* ordered Mg₀.₅Zn₀.₅SiO₃ (C2/c), +0.75% shear strain between [100] and [010]: GGA-PBEsol calculated direct gap Eg,dir 4.220 eV
* ordered In₀.₅Ga₀.₅N (P4̄m2): GGA-PBEsol calculated direct gap Eg,dir 0.269 eV [expt.: In0.5Ga0.5N (alloy, wurtzite, P63mc): band gap = 1.75 eV (film, 295 K, optical absorption)]